First-principles data

Crystal	Symmetry	experimental value	Functional	Average volume per atom [Å³/atom]
rocksalt gallium(III) phosphide	-	GaP (F-43m): volume 20.24 Å³/atom (diffraction)	CHGNet 0.3.0 (machine-learned potential)	17.1
Hf2TiVO8	Imm2	-	LDA	10.9
Ag₄Ni₅	C2/m	-	PBEsol	13.2
PtNb₂S₄Se₂	C2/m	-	rVV10	20.9
Sc₂RhGa₃	P6₃/mmc	-	PET-OMat-S (machine-learned potential)	17.0
ZrCoCuSi₂	F222	-	r2SCAN	13.8
Co8Al3B	P422	-	PBEsol	11.0
Na4AgI5	R-3m	-	r2SCAN+rVV10	31.6
Heusler VNi₂Ga	-	volume 12.23 Å³/atom (diffraction)	r2SCAN	11.8
Zr₂TaWSi₂	Pmn2₁	-	r2SCAN	17.4
VRuRh₄	P2/m	-	vdW-DF-cx	13.5
CuCoAl	P-62m	-	EAM (force field)	13.1
Co₄Pd₄PtNi₄	I4/m	-	PET-OMat-S (machine-learned potential)	12.7
A15 triniobium tin	Pm-3n	volume 18.42 Å³/atom (diffraction)	SevenNet-l3i5 (machine-learned potential)	19.0
Rb₂KAs	P6₃/mmc	-	PBEsol	39.6
Co₃RuNi₂Ga₆	I4mm	-	PBEsol	12.0